{"compound": "α-N4Si3", "system": "(0001) plane strained biaxially by +1%, remaining dimensions unchanged", "method": "GFN1-xTB (tight binding)", "computed smallest direct gap [eV]": 4.669, "experiment": "unstrained N4Si3 (P31c): optical gap = 5.6 eV (powder, diffuse reflectance edge)"}
{"compound": "KY2CuS4", "space_group": "Cmcm", "system": "-1% biaxial strain in the (001) plane", "method": "r2SCAN", "computed smallest direct gap [eV]": 1.188}
{"compound": "Mo4SeTe7", "space_group": "P3m1", "method": "LDA", "computed smallest direct gap [eV]": 0.653}
{"compound": "trigonal Ga3InSSe3", "space_group": "P3m1", "system": "+4.5% strain applied along the [1-100] axis", "method": "PBE+D3(BJ)", "computed smallest direct gap [eV]": 0.239}